Calculated properties

formula; space group; system; measured; method; volume [A^3/atom]
WTeO₆; P4/mmm, No. 123; pressurized to 10 GPa; -; PBEsol; 13.0
BaZnSeTe; R3m; -; -; PET-OMat-S (machine-learned potential); 30.9
AsSbSTe₂; R3m, No. 160; -; -; r²SCAN+rVV10; 27.7
TaYO₄; P-4m2, No. 115; -; TaYO4 (P2/c): volume 12.21 Å³/atom (diffraction); PW91; 11.7
Li2La2Hf3Se10; I4/mmm; at 4 GPa; -; PBEsol; 22.1
Tl₂Ga₂SbBi₃; Pm, No. 6; (001) in-plane biaxial strain of -1.2%; -; PET-OMat-S (machine-learned potential); 30.6
CuO; P4₂/mmc, No. 131; (001) in-plane biaxial strain of -1.5%; unstrained CuO (C2/c): volume 10.11 Å³/atom (diffraction); PBE; 11.0
CaBa₂TeO₆; Fm-3m, No. 225; pressurized to 6 GPa; -; r²SCAN+SOC; 14.2
Zn₅S₃SeTe; Imm2, No. 44; (001) in-plane biaxial strain of -1.5%; -; WC; 21.0
AlN; P6₃/mmc, No. 194; -; AlN (P63mc): volume 10.43 Å³/atom (diffraction); rev-vdW-DF2; 15.5
HfZrN2; P-6m2; P-6m2 order with 50% unlike pairs; -; PET-OMAD-S (machine-learned potential); 11.5
TiZrBa₂O₆; P4/mmm, No. 123; +1.5% strain applied along the [110] axis; -; revTPSS; 14.0
La3AlC; Pm-3m; +1.5% biaxial strain in the (001) plane; -; PET-MAD-S 1.6 (machine-learned potential); 28.3
Sc2In2AlN5; C2/m; +0.75% uniaxial strain along [010]; -; r2SCAN; 11.4
PtPb₃S₈; R-3m, No. 166; -; -; PBE; 26.3
IrPt₃Si₄; Cm, No. 8; -1.5% strain applied along the [001] axis; -; PET-OMat-S (machine-learned potential); 15.0